[DFT-LDA] MgScAgTl [F-43m]: calculated band gap Eg = 0.00 eV
[PBE0@PBE] Hf2SnSiO8 [I-4m2], +1.5% biaxial strain in the (100) plane: calculated band gap Eg = 5.74 eV
[PBE0] ordered Ge0.75Sn0.25 [P3m1] (remark: doubtful: the step to a band edge, which was taken from another method's bands, may not hold here): calculated band gap Eg = 0.49 eV
[GW (G0W0@PBE)] antifluorite magnesium silicide: calculated band gap Eg = 0.60 eV; vs lab value: band gap 0.77 eV (extrapolated to 0 K)
[DFT-LDA] Ga2SeS [P-6m2]: calculated band gap Eg = 0.81 eV
[GGA-PBE] γ-Si3N4 [Fd-3m], -0.5% biaxial strain in the (001) plane: calculated band gap Eg = 3.33 eV; vs lab value: unstrained Si3N4 (γ, spinel, Fd-3m): band gap 5.05 eV (direct)
[GGA-PBE] R8 Ge [R-3], -2.25% biaxial strain in the (11-20) plane: calculated band gap Eg = 0.00 eV
[revTPSS] In2Al3P4As [R3m]: calculated band gap Eg = 1.35 eV
[HSE06@PBE] ordered In0.5Al0.5Sb [R3m], +0.75% biaxial strain in the (0001) plane: calculated band gap Eg = 1.02 eV
[vdW-DF-cx] CuBiTeCl2 [Cmcm]: calculated band gap Eg = 0.96 eV
[GW (G0W0@PBE)] SnGeSeTe [Pmn21], +1.5% uniaxial strain along [100], other dimensions held: calculated band gap Eg = 0.64 eV
[vdW-DF-cx] Ni3Zn3Sn2 [Pmm2]: calculated band gap Eg = 0.00 eV
[GGA-PBE] GeC3 [Imm2]: calculated band gap Eg = 0.32 eV
[HSEsol] Mn2HgTe3 [I-4m2], spins alternating (110) planes: calculated band gap Eg = 1.89 eV
[GGA-PBE] Sc2CO [R-3m]: calculated band gap Eg = 0.00 eV
[r²SCAN] Ca2OsH6 [Fm-3m], +2% biaxial strain in the (110) plane, other dimensions held: calculated band gap Eg = 2.98 eV
[r²SCAN] NbZr5N6 [C2/m]: calculated band gap Eg = 0.00 eV
[GGA-PBE] MgZnO2 [P3m1], P3m1 order with 25% unlike pairs: calculated band gap Eg = 1.64 eV; vs lab value: Mg0.5Zn0.5O (alloy): band gap 4.5 eV (film, metastable solid solution)
[DFT-LDA] WZr3SeTe7 [Pm]: calculated band gap Eg = 0.00 eV
[GGA-PBE] Pt2CoGe2 [Amm2], at 2.5 GPa: calculated band gap Eg = 0.00 eV
[HSE] ordered MoSe1.5Te0.5 [P3m1], +2.4% uniaxial strain along [11-20]: calculated band gap Eg = 0.98 eV; vs lab value: MoSe1.5Te0.5 (alloy, P63/mmc): optical gap 1.42 eV (1 layer, photoluminescence peak)
[HSE06@PBE] HfSi3O8 [Fmm2], at 1.5 GPa: calculated band gap Eg = 6.53 eV
[r²SCAN] Co2Ni2PtSi3 [Pm]: calculated band gap Eg = 0.00 eV
[r²SCAN] K2PtCl6-type Rb2WCl6, -1% biaxial strain in the (111) plane: calculated band gap Eg = 0.00 eV
[HSE06@PBE] BiAlO3 [R-3c]: calculated band gap Eg = 3.63 eV
[DFT-LDA] SnCdO2 [P4mm], on the lattice of SnZnO2: calculated band gap Eg = 0.35 eV
[WC] InScN2 [P4/mmm]: calculated band gap Eg = 0.49 eV
[vdW-DF-cx] Cd2ZnTe3 [P-3m1]: calculated band gap Eg = 0.00 eV
[HSEsol] CdZnO2 [P3m1], +0.5% biaxial strain in the (0001) plane: calculated band gap Eg = 1.34 eV
[PBE0] Te2Ta2O9 [Fdd2]: calculated band gap Eg = 4.79 eV
[HSE] RbF [Fm-3m]: calculated band gap Eg = 8.06 eV; vs lab value: band gap 10.3 eV (rock salt, mostly low-temperature values)
[GGA-PBEsol] Co3Ni5Ge2Si2 [P3m1]: calculated band gap Eg = 0.00 eV